Calculations on Ga2Al2GeO8 (No. 12) (at 6 gigapascals) with HSE06@PBE yield a calculated E_gap of 5.17 eV.
Calculations on SnGe3Se4 (No. 6) with GW (G0W0 from PBE) yield a calculated E_gap of 0.84 eV.
With PBE0@PBE, we obtain for MgZnO2 (No. 46) a calculated E_gap of 4.33 eV. In the lab, MgZnO2 (alloy, P63mc) shows a band gap of 4.5 eV (film).
With hybrid DFT (HSE06), we obtain for wurtzite GaAs (No. 186) ((0001) plane strained biaxially by +3%, remaining dimensions unchanged) a calculated E_gap of 0.60 eV. Experimentally, unstrained GaAs (phase not stated) has a band gap of 1.42 eV (crystalline material).
Calculations on willemite-II Si3N4 (I-43d) with WC yield a calculated E_gap of 3.92 eV. In the lab, Si3N4 (amorphous) shows a band gap of 5.0 eV (approximate value).
With DFT (LDA), we obtain for SiSe2 (Ibam) (-1.5% biaxial strain in the (100) plane) a calculated E_gap of 1.26 eV. Experiment gives unstrained SiSe2 (phase not stated) a band gap of 2.4 eV.
With DFT (LDA), we obtain for a sheet of MnCl3 a calculated E_gap of 0.00 eV.
With DFT (PBEsol), we obtain for HfSi3C3Sn (No. 156) a calculated E_gap of 0.00 eV.
With DFT (PBEsol), we obtain for GdRu2Ge2 (No. 139) (using the GdFe2Ge2 cell parameters) a calculated E_gap of 0.00 eV.
Calculations on W4S5Se3 (Pm) (Pm order with 18% unlike pairs) with r²SCAN0 yield a calculated E_gap of 2.15 eV.
Calculations on Na2Hf3Cl8 (No. 160) (+3% isotropic strain within the (11-20) plane) with rev-vdW-DF2 yield a calculated E_gap of 0.16 eV.
With HSE06@PBE, we obtain for HfZr3O8 (No. 25) (+2% uniaxial deformation along [010]) a calculated E_gap of 6.10 eV.